compound	space group	system	theory	remark	result	measured
TiMoN2	P-3m1	-	revPBE	without LO-TO splitting	maximum zone-center phonon frequency (no LO-TO splitting) 581 cm^-1	-
AgCuO₂	C2/m	-3% biaxial strain in the (001) plane	PBE	-	V/N 12.9 Å^3/atom	unstrained AgCuO2 (R-3m): volume = 12.39 Å³/atom (diffraction)